At the r2SCAN+D3(BJ) level, a sheet of Sb2SeTe2 (P2/m) (1 layer) shows an electron affinity (EA) of 4.48 eV.

According to DFT (PBEsol), a (11-20)-oriented surface of rubidium nickel tribromide (#194) (slab thickness = 10.9 Å) (remark: not the ground state) has an electron affinity (EA) of 4.88 eV.

At the rev-vdW-DF2 level, a 2D slab of thorium nitride iodide (#129) (3-layer stack) shows an electron affinity (EA) of 3.43 eV.

At the HISS+SOC level, a (10-10)-oriented surface of strontium telluride (#194) (slab thickness = 4.0 Å) shows an electron affinity (EA) of 2.46 eV. In the lab, SrTe (Fm-3m) shows an electron affinity of 2.4 eV (temperature dependence of conductivity and thermionic emission).

According to BEEF-vdW, a (110)-oriented surface of K5HBr4 (#139) (slab thickness = 13.0 Å) has an electron affinity (EA) of 1.75 eV.

According to HSE06 hybrid DFT, a (11-20)-oriented surface of ZnCdBa2O2S2 (#156) (slab thickness = 4.1 Å) has an electron affinity (EA) of 1.53 eV.

According to DFT-LDA, a (100)-oriented surface of cadmium zinc selenide Cd2Zn3Se5 (#119) (slab thickness = 6.1 Å) has an electron affinity (EA) of 4.19 eV.

At the r2SCAN+rVV10 level, a (001)-oriented surface of SnMgGe2O6 (#15) (slab thickness = 10.7 Å) shows an electron affinity (EA) of 3.16 eV.

According to HSE06 hybrid DFT, the (010) surface of ScInZnSe3 (P21/m) (7.7 Å film) has an electron affinity (EA) of 3.20 eV.

According to TPSS, a 2D slab of gallium selenide GaSe2 (#2) (4-layer stack) has an electron affinity (EA) of 4.09 eV.

According to rVV10, a 2D slab of Hf5S8Se2 (#12) (2-layer stack) has an electron affinity (EA) of 5.21 eV.

According to r2SCAN meta-GGA, a (110)-oriented surface of chalcopyrite silver gallium sulfide (#122) (slab thickness = 8.0 Å) has an electron affinity (EA) of 4.01 eV.

At the HSE06+D3 level, a sheet of CaBi2S4 (R-3m) (2 layers) shows an electron affinity (EA) of 4.65 eV.

At the r2SCAN meta-GGA level, a (001)-oriented surface of cadmium tin oxide CdSnO2 (#11) (slab thickness = 15.3 Å) shows an electron affinity (EA) of 3.99 eV.

At the HISS level, a (11-20)-oriented surface of cesium manganese bismuth chloride CsMnBiCl6 (#149) (slab thickness = 6.8 Å) shows an electron affinity (EA) of 2.90 eV.

At the DFT (PBEsol) level, a (010)-oriented surface of Ga5PSb4 (#44) (slab thickness = 10.6 Å) shows an electron affinity (EA) of 4.12 eV.

At the r2SCAN+rVV10 level, the (001) surface of LaScO3 (P21/m) (12.8 Å film) shows an electron affinity (EA) of 1.57 eV.

At the HSE06 hybrid DFT level, a (010)-oriented surface of SnGeSeTe (#9) (slab thickness = 4.2 Å) shows an electron affinity (EA) of 3.74 eV.

At the HSE06 hybrid DFT level, a (010)-oriented surface of gallium aluminum phosphide Ga2AlP3 (#9) (slab thickness = 17.3 Å) shows an electron affinity (EA) of 4.11 eV.

According to HSE06 hybrid DFT, a (010)-oriented surface of Sr4SSe3 (#13) (slab thickness = 8.7 Å) has an electron affinity (EA) of 1.98 eV.

According to HSE06 hybrid DFT, the (10-10) surface of InSbTe2 (R-3m) (6.4 Å film) has an electron affinity (EA) of 4.51 eV.

According to vdW-DF-C09, the (110) surface of PbZrF6 (Cmme) (9.3 Å film) has an electron affinity (EA) of 3.29 eV.

According to r2SCAN+D4, a (10-10)-oriented surface of Na6OTe2 (#164) (slab thickness = 17.6 Å) has an electron affinity (EA) of 2.91 eV.

According to r2SCAN meta-GGA, a (100)-oriented surface of silver indium sulfide (#33) (slab thickness = 14.0 Å) has an electron affinity (EA) of 4.82 eV.

According to WC, the (110) surface of KTlCl2 (Fm-3m) (8.0 Å film) has an electron affinity (EA) of 2.38 eV.

According to HSE06 hybrid DFT, a (010)-oriented surface of Cd5SSeTe3 (#8) (slab thickness = 4.4 Å) has an electron affinity (EA) of 3.28 eV.

At the HSE03 level, a neutral missing Hg atom (v_Hg) in a sheet of mercury selenide (32 atoms per supercell) shows an electron affinity (EA) of 3.87 eV.

According to r2SCAN meta-GGA, a neutral missing S atom (v_S) (site 1 of 4) in a sheet of hafnium platinum sulfide Hf3PtS8 (36 atoms per supercell) has an electron affinity (EA) of 5.70 eV.

According to HLE17, a (11-20)-oriented surface of indium tin bromide InSnBr3 (#148) (slab thickness = 7.8 Å) has an electron affinity (EA) of 4.21 eV.

At the DFT-LDA level, the (110) surface of MgZrN2 (I41/amd) (11.0 Å film) shows an electron affinity (EA) of 3.37 eV.

At the HSE06 hybrid DFT level, a (100)-oriented surface of magnesium zinc selenide Mg4ZnSe5 (#119) (slab thickness = 6.2 Å) shows an electron affinity (EA) of 3.16 eV.

At the DFT (PBEsol) level, a (100)-oriented surface of Ag2MgSiTe4 (#121) (slab thickness = 9.4 Å) (remark: doubtful: the cells may differ in a second way, such as a distortion that only some of them made, so their differences needn't come from the stated change) shows an electron affinity (EA) of 4.65 eV.